Simulation summary

DFT (LDA) gives CaCdF4 (space group P4/mmm) (under biaxial strain of +0.8% in the (100) plane) a volume per atom of 12.9 Å³/atom.

CHGNet 0.3.0+D3(BJ) (machine-learned potential) gives BPS4 (space group I222) (remark: doubtful: it relaxed to a cell whose proportions differ from the given one's by over 8%) a volume per atom of 19.9 Å³/atom. Experiment gives it a volume of 22.15 Å³/atom (diffraction).

RPBE gives CaF2-type NiSi2 (uniaxially strained by -2.4% along [001]) a volume per atom of 13.6 Å³/atom. Experimentally, unstrained NiSi2 (Fm-3m) has a volume of 13.17 Å³/atom (diffraction).

DFT-PBE predicts that RuCo3Si8 (space group R-3m) (at 5 GPa) has a volume per atom of 13.0 Å³/atom.